VAl5 in P6322; DFT (PBEsol) (remark: without LO-TO splitting); maximum zone-center phonon frequency (no LO-TO splitting) 414 cm-1
LiTl2AlF6 in Fm-3m; HSE06 hybrid DFT (remark: without LO-TO splitting); maximum zone-center phonon frequency (no LO-TO splitting) 524 cm-1
AlCuNiTa in F-43m; WC (remark: without LO-TO splitting); maximum zone-center phonon frequency (no LO-TO splitting) 303 cm-1
Ge3SeSnTe3 in P4/mmm; DFT (PBEsol) (remark: without LO-TO splitting); maximum zone-center phonon frequency (no LO-TO splitting) 142 cm-1
Al2CoNi in P4/mmm, at the lattice parameters of CoNiZn2; DFT (PBEsol) (remark: without LO-TO splitting); maximum zone-center phonon frequency (no LO-TO splitting) 328 cm-1
ZrAgZn2 in Fm-3m; DFT-LDA (remark: without LO-TO splitting); maximum zone-center phonon frequency (no LO-TO splitting) 232 cm-1
SrGa2Si2 in P-3m1; HSE06 hybrid DFT (remark: without LO-TO splitting); maximum zone-center phonon frequency (no LO-TO splitting) 323 cm-1
Ba3Ca3Bi2SbH3 in R32, at 2 GPa; MACE-MPA-0 (machine-learned potential) (remark: without LO-TO splitting); maximum zone-center phonon frequency (no LO-TO splitting) 761 cm-1
In2LuZr3 in P-3m1; DFT (PBEsol) (remark: without LO-TO splitting); maximum zone-center phonon frequency (no LO-TO splitting) 195 cm-1
In2Pd in Fm-3m; DFT (PBEsol) (remark: without LO-TO splitting); maximum zone-center phonon frequency (no LO-TO splitting) 154 cm-1
PbSSeSn in R-3m; r2SCAN meta-GGA (remark: without LO-TO splitting); maximum zone-center phonon frequency (no LO-TO splitting) 226 cm-1
ordered K0.2Na0.8Br in R-3m; PET-MAD-S 1.6 (machine-learned potential) (remark: without LO-TO splitting); maximum zone-center phonon frequency (no LO-TO splitting) 206 cm-1
AsB2P in P-4m2, biaxially strained by -0.75% in the (100) plane; HSE06 hybrid DFT (remark: without LO-TO splitting); maximum zone-center phonon frequency (no LO-TO splitting) 799 cm-1
ordered CrS1.5Se0.5 in P3m1, external pressure of 4 GPa; LDA+U (remark: without LO-TO splitting); maximum zone-center phonon frequency (no LO-TO splitting) 520 cm-1
AgAlO2 in P63/mmc, +1.5% biaxial strain in the (11-20) plane; r2SCAN meta-GGA (remark: without LO-TO splitting); maximum zone-center phonon frequency (no LO-TO splitting) 786 cm-1 [observed: unstrained AgAlO2 (3-layer polytype, R-3m): highest zone-centre phonon 711 cm⁻¹ (powder, Raman)]
Ag4TeS7 in P1, +1.2% biaxial strain in the (001) plane; r2SCAN meta-GGA (remark: without LO-TO splitting); maximum zone-center phonon frequency (no LO-TO splitting) 437 cm-1
Ag3F7Sn in Cm; DFT (PBEsol) (remark: without LO-TO splitting); maximum zone-center phonon frequency (no LO-TO splitting) 506 cm-1
C3GeSi4 in Pmm2, external pressure of 12 GPa; DFT (PBEsol) (remark: without LO-TO splitting); maximum zone-center phonon frequency (no LO-TO splitting) 867 cm-1
CaO4Ru in I4_1/a; r2SCAN meta-GGA (remark: without LO-TO splitting); maximum zone-center phonon frequency (no LO-TO splitting) 835 cm-1
Mg3PtCu2 in P4/mmm; MACE-MPA-0 (machine-learned potential) (remark: without LO-TO splitting); maximum zone-center phonon frequency (no LO-TO splitting) 275 cm-1
Zr6Al3CN2 in C2/m; PET-OMAD-S (machine-learned potential) (remark: without LO-TO splitting); maximum zone-center phonon frequency (no LO-TO splitting) 608 cm-1
Al2S3 in C2/m; r2SCAN+D3(BJ) (remark: without LO-TO splitting); maximum zone-center phonon frequency (no LO-TO splitting) 549 cm-1
ordered GaP0.2Sb0.8 in I-4; DFT (PBEsol) (remark: without LO-TO splitting); maximum zone-center phonon frequency (no LO-TO splitting) 334 cm-1
ordered In1.5Ga0.5O3 in R3; DFT (PBEsol) (remark: without LO-TO splitting); maximum zone-center phonon frequency (no LO-TO splitting) 609 cm-1
RbScO2 in P63/mmc, +2% uniaxial strain along [1-100]; DFT (PBEsol) (remark: without LO-TO splitting); maximum zone-center phonon frequency (no LO-TO splitting) 576 cm-1
Ag3Ca2Ga in Cm; PET-OMat-S (machine-learned potential) (remark: without LO-TO splitting); maximum zone-center phonon frequency (no LO-TO splitting) 184 cm-1
Hf2MgTi in P4/mmm; DFT (PBEsol) (remark: without LO-TO splitting); maximum zone-center phonon frequency (no LO-TO splitting) 244 cm-1
AgCuTi2 in P4mm; PET-MAD-S 1.6 (machine-learned potential) (remark: without LO-TO splitting); maximum zone-center phonon frequency (no LO-TO splitting) 305 cm-1
H4SeY2 in R-3m, at the lattice parameters of Y2SH4; r2SCAN+D3(BJ) (remark: without LO-TO splitting); maximum zone-center phonon frequency (no LO-TO splitting) 1288 cm-1
O2Te in C2, biaxially strained by -1.5% in the (100) plane; DFT (PBEsol) (remark: doubtful: it relaxed to a cell whose proportions differ from the given one's by over 8%; without LO-TO splitting); maximum zone-center phonon frequency (no LO-TO splitting) 724 cm-1 [observed: unstrained O2Te (alpha-O2Te tetragonal, P41212): highest zone-centre phonon 784 cm⁻¹ (single crystal, polarized Raman)]
ordered PbSe0.2Te0.8 in C2/m; PET-OMat-S (machine-learned potential) (remark: without LO-TO splitting); maximum zone-center phonon frequency (no LO-TO splitting) 107 cm-1
MoTa4Ti in C2/m; DFT (PBEsol) (remark: without LO-TO splitting); maximum zone-center phonon frequency (no LO-TO splitting) 239 cm-1